Computed values

r2SCAN run on Ge7Si (Cm), +1.5% uniaxial strain along [100] finished: V/N = 22.6 Å³/atom
r2SCAN run on A15 V3Au (Pm-3n), +2% uniaxial strain along [110], other dimensions held finished: mean NN distance = 2.502 angstrom, minimum distance from V to its nearest neighbors = 2.422 angstrom, longest V bond length in the first coordination shell = 3.024 angstrom
r2SCAN+D3(BJ) run on C5H9NO3S (P1, #1), at 3 gigapascals finished: a-axis lattice constant = 4.764 angstrom, lattice parameter b = 5.439 angstrom, c-axis length = 6.155 angstrom, crystallographic density Dx = 1.796 g/cc, mean NN distance = 1.136 angstrom, longest O bond length in the first coordination shell = 1.253 angstrom [measured: C5H9NO3S (P1): a = 5.09, b = 5.884, c = 6.521 Å (295 K, X-ray diffraction, on the paper's own axes)]
r2SCAN run on Sr3TiAl2O9 (P-3m1), +3% uniaxial strain along [0001] finished: density of electronic states g(E) within roughly 0.4 eV on either side of the Fermi level = 0.546 states/eV per atom, E(ε) − E(0) = 8.067 meV atom⁻¹, σ (uniaxial, tension positive) = 7.803 GPa
HSE06+D3(BJ) run on C4H3BrN2 (P21/c) finished: computed min. direct gap = 4.602 eV
r2SCANh run on Ta2VO6 (P42/mnm), +2% biaxial strain in the (001) plane (remark: not the ground state) finished: net magnetization = 0.33 μB/atom
LAK run on Li3In2 (R-3m, #166), +1% biaxial strain in (0001), no Poisson relaxation finished: density of electronic states g(E) within roughly 0.2 eV on either side of the Fermi level = 0.196 states/eV per atom
PET-OMat-S (machine-learned potential) run on TiRu7 (Fm-3m, #225) finished: minimum optical phonon frequency ω_min at the Γ point (imaginary modes negative) = 42.80 cm^-1
PET-OMAD-S+D3(BJ) (machine-learned potential) run on InGa2TeSe2 (P3m1) (remark: without LO-TO splitting) finished: highest phonon wavenumber at q = 0 (without LO–TO splitting) = 291 cm^-1
HSE12s run on Ti6AlGa2N3 (C2/m, #12), C2/m ordering, 67% unlike pairs finished: density of electronic states g(E) within roughly 0.4 eV on either side of the Fermi level = 0.338 states/eV per atom
HSEsol run on Co2AgCu (Cm, #8) finished: computed bandgap = 0.00 eV
r2SCAN run on CaIn2 (R-3m) finished: V/N = 29.6 Å³/atom
LDA run on SnPtS2Te2 (P2/m, #10), +2.4% biaxial strain parallel to (001) finished: density of electronic states g(E) within roughly 0.2 eV on either side of the Fermi level = 0.256 states/eV per atom, E(ε) − E(0) = 6.488 meV atom⁻¹, average in-plane normal stress (+ tensile, − compressive) = 1.941 GPa
PBEsol+D3(BJ) run on ordered In0.5Al0.5S0.25Te0.75 (P3m1, #156), -1% biaxial strain parallel to (0001) finished: average electron effective mass = 0.17 m₀
vdW-DF3-opt2 run on Rh7Ag (Fm-3m), -2.4% biaxial strain in the (001) plane finished: computed bandgap = 0.00 eV
DD-RSH-CAM run on ordered AlTa0.5Nb0.5O4 (P2, #3) finished: computed min. direct gap = 6.214 eV, median photon energy of the optical transitions = 11.57 eV